DFT results

[r²SCAN] NaMn2SnS6 [C2/m]: average volume per atom = 22 Å³ per atom
[r²SCAN] BaBeZnAs2 [P4/nmm]: average volume per atom = 21 Å³ per atom
[r²SCAN+U] Li5Ti3O8 [F222]: average volume per atom = 9 Å³ per atom
[r²SCAN+rVV10] CdSb [Fm-3m]: average volume per atom = 26 Å³ per atom [measured: CdSb (Pbca): volume 28.46 Å³/atom (diffraction)]
[r²SCAN] CaCdZn [Imm2]: average volume per atom = 23 Å³ per atom
[r²SCAN+U+rVV10] Mn4AsCl5 [Pmm2]: average volume per atom = 23 Å³ per atom
[r²SCAN] Nb5Si3B [P63/mcm]: average volume per atom = 15 Å³ per atom
[r²SCAN] Li5AsSe [P4/mmm]: average volume per atom = 16 Å³ per atom
[r²SCAN+rVV10] rock-salt yttrium monoselenide [Fm-3m]: average volume per atom = 24 Å³ per atom [measured: volume 23.19 Å³/atom (diffraction)]
[PBE] KMnCrCl6 [P312]: average volume per atom = 28 Å³ per atom
[r²SCAN+U] barium iron niobate (Ba2FeNbO6) [Fm-3m]: average volume per atom = 13 Å³ per atom
[r²SCAN+rVV10] K2Cd3Te4 [Ibam]: average volume per atom = 35 Å³ per atom
[r²SCAN] TiMnSb [P4/nmm]: average volume per atom = 18 Å³ per atom
[r²SCAN+U] Sr6Ni2ReO12 [P1]: average volume per atom = 14 Å³ per atom
[r²SCAN] Zr2CN [P4/mmm], NSP calculation: average volume per atom = 13 Å³ per atom
[PBE] Gd2MgGe2 [P4/mbm]: average volume per atom = 23 Å³ per atom [measured: volume 22.77 Å³/atom (diffraction)]